First-principles data

Ba2VSe3S (space group P21, no. 4)
functional: DFT (PBEsol)
net magnetic moment μ: 0.14 μ_B/atom

VZn8 (space group I4/mmm, no. 139)
functional: hybrid DFT (HSE06)
net magnetic moment μ: 0.24 μ_B/atom

FeRu5Sn6 (space group C2/m, no. 12)
functional: DFT (PBEsol)
net magnetic moment μ: 0.37 μ_B/atom

BaVNiP2 (space group I-4m2, no. 119), (100)-oriented surface, 7.7-Å-thick slab
functional: hybrid DFT (HSE06)
net magnetic moment μ: 0.20 μ_B/atom

Co2Al (space group Cmmm, no. 65)
functional: DFT (PBEsol)
net magnetic moment μ: 0.64 μ_B/atom

Ag6NiRh2Au3 (space group Cmmm, no. 65)
functional: DFT (LDA)
net magnetic moment μ: 0.09 μ_B/atom

FeCo2Pt (space group I-4m2)
functional: hybrid DFT (HSE06)
net magnetic moment μ: 1.83 μ_B/atom

Co4PdNi2 (space group Cm, no. 8)
functional: v2-sregTM
net magnetic moment μ: 1.24 μ_B/atom

Co2Pt2Ni3 (space group R-3m, no. 166), (11-20)-oriented surface, 3.9-Å-thick slab
functional: DFT (PBEsol)
remark: doubtful
net magnetic moment μ: 1.01 μ_B/atom

Sc5MnCu4 (space group P4/mmm, no. 123), (110)-oriented surface, 9.0-Å-thick slab
functional: DFT (PBEsol)
net magnetic moment μ: 0.20 μ_B/atom

CoNi (space group P-6m2, no. 187)
functional: DFT (LDA)
net magnetic moment μ: 1.12 μ_B/atom
measured: CoNi (alloy, Fm-3m): saturation moment per atom 1.235 μB (magnetic induction)

Sc3Mn2CuPb3 (space group Amm2)
functional: DFT (PBEsol)
net magnetic moment μ: 0.73 μ_B/atom

Fe2CoNi3 (space group P-3m1, no. 164), (10-10)-oriented surface, 6.4-Å-thick slab
functional: DFT (r2SCAN)
net magnetic moment μ: 1.63 μ_B/atom

PtNi2, (010) slab, about 11 Å thick, with cobalt in place of the outermost nickel
functional: DFT (LDA)
net magnetic moment μ: 0.77 μ_B/atom

MnNi2Zn (space group Fm-3m, no. 225), (110)-oriented surface, 4.0-Å-thick slab
functional: PBEsol+SOC
net magnetic moment μ: 1.19 μ_B/atom

RbCo3O6 (space group C2/m, no. 12), (010)-oriented surface, 8.4-Å-thick slab
functional: DFT (PBEsol)
net magnetic moment μ: 0.40 μ_B/atom